Simulation summary

Within GGA-PBEsol, WMoIrPt (Pmmm) (remark: without LO-TO splitting) is found to have a top zone-centre optical mode of 190 cm-1. Within DFT-LDA, CoMo (P4/mmm, No. 123) (biaxially strained by -2% in the (001) plane) (remark: without LO-TO splitting) is found to have a top zone-centre optical mode of 252 cm-1. Within SevenNet-l3i5 (machine-learned potential), BiGeNd (Cmcm, No. 63) (remark: without LO-TO splitting) is found to have a top zone-centre optical mode of 138 cm-1. BaLu2O4 (Fd-3m, No. 227) was studied in PET-OMat-S (machine-learned potential) (remark: without LO-TO splitting), where its top zone-centre optical mode equals 573 cm-1. Measurements on unstrained SiC (3-layer polytype, F-43m) find a highest zone-centre phonon of 795 cm⁻¹ (Raman). 2H-SiC (P63mc) (+3.6% shear strain between [11-20] and [1-100]) was studied in Tersoff (force field) (remark: without LO-TO splitting), where its top zone-centre optical mode equals 1018 cm-1. CoHfZn (Cmcm, No. 63) was studied in r²SCAN (remark: without LO-TO splitting), where its top zone-centre optical mode equals 265 cm-1. Within DFT-LDA, CuAlSe2 (Pm) (at 0.5 GPa) (remark: without LO-TO splitting) is found to have a top zone-centre optical mode of 381 cm-1. Within PET-OMAD-S (machine-learned potential), LiScSe2 (P-3m1, No. 164) (remark: without LO-TO splitting) is found to have a top zone-centre optical mode of 368 cm-1. V7Cr (I4/mmm) (+3% biaxial strain in the (001) plane, other dimensions held) was studied in HSE (remark: without LO-TO splitting), where its top zone-centre optical mode equals 259 cm-1. NiPtTiZn (I-4m2, No. 119) was studied in SevenNet-0 (machine-learned potential) (remark: doubtful: it relaxed to a cell whose proportions differ from the given one's by over 8%; without LO-TO splitting), where its top zone-centre optical mode equals 181 cm-1. Within HSE, Nb4W5 (P-3m1) (remark: without LO-TO splitting) is found to have a top zone-centre optical mode of 249 cm-1. PbSe2 (I4/mcm, No. 140) (at 1.5 GPa) was studied in SOGGA (remark: without LO-TO splitting), where its top zone-centre optical mode equals 266 cm-1. PSbSe2Te (Cm, No. 8) was studied in rVV10 (remark: without LO-TO splitting), where its top zone-centre optical mode equals 307 cm-1. AsBaCoO6 (P312, No. 149) (with the lattice vectors of BaRhAsO6) was studied in GGA-PBEsol (remark: without LO-TO splitting), where its top zone-centre optical mode equals 666 cm-1. Within HSE, Fe4HfSi3 (P4/mmm, No. 123) (biaxially strained by -1% in the (001) plane) (remark: without LO-TO splitting) is found to have a top zone-centre optical mode of 472 cm-1. AgIn2Nb (P4/mmm, No. 123) was studied in HSE (remark: without LO-TO splitting), where its top zone-centre optical mode equals 197 cm-1.